DFT results

At the GGA-PBEsol level, ordered Ge₀.₅Si₀.₅O₂ (P2₁/c) (+0.75% strain applied along the [001] axis) shows a longest Si–X distance (X = first-shell neighbor) of 1.846 Å and an average transverse strain of -0.212 %.
According to LDA, Mo2Se3Te (P3m1) has a calculated VBM–CBM gap of 0.51 eV. Experiment gives Mo2Se3Te (alloy, P63/mmc) an optical gap of 1.42 eV (1 layer, photoluminescence peak).
According to LAK, a sheet of Zn2NBr (on the lattice of Zn2NCl) (remark: doubtful) has an electron affinity χ of 3.23 eV.
According to LDA, CoTi₂O₄ (Fd-3m) has a magnetic moment of 0.24 Bohr magnetons per atom.
At the WC level, ZrGeSi₂O₈ (P2/m) shows an orientationally averaged effective hole mass (harmonic average) of 1.601 m₀.
According to LDA, a two-dimensional structure of TaS₂ (remark: without LO-TO splitting) has an ω_max(Γ) of 379 1/cm.
At the LDA level, Ce₂SnS₅ (Pbam) shows a magnetic moment of 0.17 Bohr magnetons per atom.
According to GGA-PBE, MgCd₂SSe₂ (Imm2) (-3.6% (001) biaxial strain, out-of-plane dimension fixed) (remark: without LO-TO splitting) has an ω_max(Γ) of 365 1/cm.
According to GFN1-xTB (tight binding), a two-dimensional structure of ordered WS₁.₅Se₀.₅ has an orientationally averaged effective hole mass (harmonic average) of 0.711 m₀.
At the GW (G0W0@PBE) level, B2 RbCl ((111) in-plane biaxial strain of +1%) shows a calculated VBM–CBM gap of 7.48 eV. As measured, unstrained RbCl (Fm-3m) has a band gap of 8.29 eV.
At the LDA level, TaNbN2 (P3m1) shows an average DOS within approximately ±0.2 eV of the Fermi level of 0.244 states/eV per atom and an avg. Fermi velocity vF of 3.463 10⁵ m/s.
According to MEAM (force field), 2H-AlN ((0001) in-plane biaxial strain of -0.5%) (remark: without LO-TO splitting) has an ω_max(Γ) of 813 1/cm. Experimentally, AlN (F-43m) has a highest zone-centre phonon of 646 cm⁻¹ (film, infrared spectroscopic ellipsometry).
At the optB88-vdW level, 3R-MoSSe shows a V/N of 19.7 A^3/atom.
At the LDA level, ordered SrHf₀.₅Zr₀.₅O₃ (P4/mmm) (remark: doubtful: it includes the strain energy of another functional's geometry) shows a formation energy from the elements of -3.65 eV/atom.
At the GGA-PBE level, ZrTa3Nb4N8 (P3m1) (at 6 GPa) shows a V/N of 10.7 A^3/atom.
At the GGA-PBEsol level, CsCl-type TiCu (remark: without LO-TO splitting) shows an ω_max(Γ) of 206 1/cm.
At the vdW-DF-C09 level, Ni2CN (P4/mmm) shows a minimum optical phonon frequency ω_min at the Γ point (imaginary modes negative) of -367.7 1/cm.
According to GGA-PBE, TiVO₄ (Pmc2₁) ((001) in-plane biaxial strain of +2%) has a lattice constant a of 3.885 Å, a lattice parameter b of 8.972 Å, a lattice parameter c of 5.817 Å, a theoretical density of 2.667 g cm⁻³, a mean nearest-neighbour (NN) spacing of 1.840 Å and a shortest O nearest-neighbour distance of 1.770 Å.
At the GGA-PBEsol level, GeSn₂N₄ (P2₁/m) (remark: doubtful) shows an orientationally averaged effective hole mass (harmonic average) of 4.102 m₀.
According to LDA, ordered In₀.₅Al₀.₅P (P-4m2) (+1.6% (001) biaxial strain, out-of-plane dimension fixed) (remark: without LO-TO splitting) has an ω_max(Γ) of 399 1/cm.
According to EAM (force field), ordered W₀.₈₇₅Mo₀.₁₂₅ (C2/m) (+1.6% uniaxial deformation along [010], cell otherwise fixed) has an elastic strain energy of 6.220 meV/atom and a uniaxial normal stress (compression negative) of 7.749 GPa.
According to GGA-PBE, Ba₂ScNbO₆ (Amm2) (in the Sr₂ScNbO₆ lattice) has a calculated smallest direct gap of 1.089 eV.
According to r²SCAN, HfWSe₂Te₂ (P2/m) has an average nearest-neighbor distance at the 6-coordinate W site of 2.644 Å.
According to r²SCAN, Sr₃HfSnO₇ (I4mm) has an orientationally averaged effective hole mass (harmonic average) of 1.374 m₀.